Computed values

| compound | symmetry | system | measured | theory | result |
|---|---|---|---|---|---|
| C₁₀H₄Br₄N₂ | Cc, monoclinic | - | - | r²SCAN+D3(BJ) | calculated minimum direct band gap 3.511 eV |
| KAs₄N₃O₆ | P6/mmm, hexagonal | - | - | HSE06+D3(BJ) | calculated minimum direct band gap 4.459 eV; median of the energy distribution of optical transitions 8.621 eV |
| NaAlSe₂ | I4̄2d, tetragonal | on the lattice of AgAlSe2 | - | HSE12 | calculated minimum direct band gap 4.684 eV; mh* (harmonic average over directions) 1.630 mₑ |
| γ-Ba₄Ta₂O₉ | P6₃/m, hexagonal | +1.2% uniaxial strain along [1-100] | - | DFT (LDA) | calculated minimum direct band gap 3.919 eV |
| InAl2GaSb3As | Pm | +2% biaxial strain in the (001) plane | - | DFT-HSE06 | calculated minimum direct band gap 0.200 eV; strain energy per atom 9.019 meV atom⁻¹; direction-averaged in-plane stress σip (positive for tension) 2.350 GPa |
| vacancy-ordered double perovskite Rb2SeBr6 | Fm-3m | - | - | DFT-HSE06 | calculated minimum direct band gap 2.916 eV; mh* (harmonic average over directions) 1.859 mₑ |
| Hg₂Mg₃S₄Se | R3m, rhombohedral | - | - | DFT-r2SCAN | calculated minimum direct band gap 0.923 eV |
| In₅AlP₅As | P3m1, trigonal | - | - | DFT-r2SCAN | calculated minimum direct band gap 0.993 eV |
| RbIn3I4 | Cmmm | - | - | DFT-HSE06 | calculated minimum direct band gap 2.239 eV; GH 5.43 GPa; isotropic Young's modulus in the Voigt–Reuss–Hill (VRH) scheme 14.27 GPa; Poisson's ratio (Voigt–Reuss–Hill average) 0.313; longitudinal sound speed in the polycrystalline material 2.164 km s⁻¹; polycrystalline shear wave velocity 1.128 km s⁻¹ |
| 6H-carborundum | - | +5.4% shear strain between [11-20] and [1-100] | unstrained SiC (cubic, F-43m): smallest direct gap = 6.0 eV (300 K) | GLLB-SC | calculated minimum direct band gap 4.081 eV |
| Cd3Zn5Te8 | R3m | at 4.5 GPa | - | PBEsol+D3 | calculated minimum direct band gap 1.004 eV |
| PbCdSSe | R3̄m, rhombohedral | on the lattice of PbHgSSe | - | DFT-PBEsol | calculated minimum direct band gap 0.645 eV |
| C₇H₈Te | P2₁, monoclinic | - | - | DD-PBE0 | calculated minimum direct band gap 4.844 eV |
| lithium trisilicate (Li₂Si₃O₇) | Pbcm, orthorhombic | -1.6% uniaxial strain along [100] | - | DFT (LDA) | calculated minimum direct band gap 5.462 eV |
| SnGe₃Se₃Te | Amm2, orthorhombic | - | - | vdW-DF-C09 | calculated minimum direct band gap 0.468 eV |
| Ba2TlNbO6 | Fm-3m | - | - | r²SCANh | calculated minimum direct band gap 3.845 eV |
| Pb₂Cd₂S₃Se | Pmm2, orthorhombic | - | - | DFT-HSE06 | calculated minimum direct band gap 1.752 eV; median of the energy distribution of optical transitions 5.566 eV |
| C₉H₄Cl₃IO | P1̄, triclinic | at 3 GPa | - | MN15 | calculated minimum direct band gap 6.008 eV |
| Mg₂SnTe₄ | I4̄2m, tetragonal | - | - | RS-DDH | calculated minimum direct band gap 2.132 eV |
| potassium gold(III) chloride (KAuCl₄) | P2₁/c, monoclinic | +0.8% uniaxial strain along [010] | - | HSE06@PBE | calculated minimum direct band gap 2.770 eV |
| BeHg₄S₅ | R3m, rhombohedral | - | - | DFT-HSE06 | calculated minimum direct band gap 0.832 eV |
| Ga₂Al₃NP₄ | R3m, rhombohedral | - | - | PBE0-1/3 | calculated minimum direct band gap 2.299 eV |
| AgGaTe2 | I-42d | at 0.5 GPa | AgGaTe2 (I-42d) at ambient pressure: band gap = 1.36 eV | DFT-HSE06 | calculated minimum direct band gap 1.226 eV |
| tetragonal yttrium oxide fluoride | P4/nmm, tetragonal | - | YOF (R-3m): band gap = 7.2 eV (powder) | DFT-r2SCAN | calculated minimum direct band gap 5.835 eV |
| Ba₂ZrSnO₆ | P4/mmm, tetragonal | - | BaZr0.5Sn0.5O3 (alloy, Pm-3m): band gap = 4.2 eV (UV-vis diffuse reflectance at room temperature) | GW (G0W0 from PBEsol) | calculated minimum direct band gap 5.338 eV |
| PbCd4Se5 | Imm2 | -1.5% uniaxial strain along [001] | - | HSE12 | calculated minimum direct band gap 2.451 eV |
| SrCuSeF | P4/nmm, tetragonal | -0.75% biaxial strain in the (001) plane | SrCuSeF (P4/nmm): optical gap = 2.8 eV (at an unstated temperature, by optical transmission, on a film) | DFT-PBEsol | calculated minimum direct band gap 1.306 eV |
| InGaO3 | P61 | -3% uniaxial strain along [0001] | unstrained InGaO3 (β-Ga2O3 type, C2/m): band gap = 3.3 eV (approximate) | DFT-HSE06 | calculated minimum direct band gap 3.664 eV; strain energy per atom 3.667 meV atom⁻¹; applied uniaxial stress (σ > 0 for tension) -2.452 GPa |
| ScSiSe3 | R-3 | - | - | vdW-DF3-opt2 | calculated minimum direct band gap 1.335 eV |
| Cd₃Zn₅S₆Te₂ | P3m1, trigonal | +1.6% biaxial strain in the (0001) plane | - | DFT-HSE06 | calculated minimum direct band gap 1.229 eV; strain energy per atom 4.189 meV atom⁻¹; direction-averaged in-plane stress σip (positive for tension) 1.700 GPa |
| TiMnO₄ | P2₁/c, monoclinic | - | - | r²SCAN+rVV10 | calculated minimum direct band gap 1.099 eV |
| monoclinic disilver carbonate | - | +1.5% uniaxial strain along [100], other dimensions held | - | DFT-HSE06 | calculated minimum direct band gap 2.686 eV |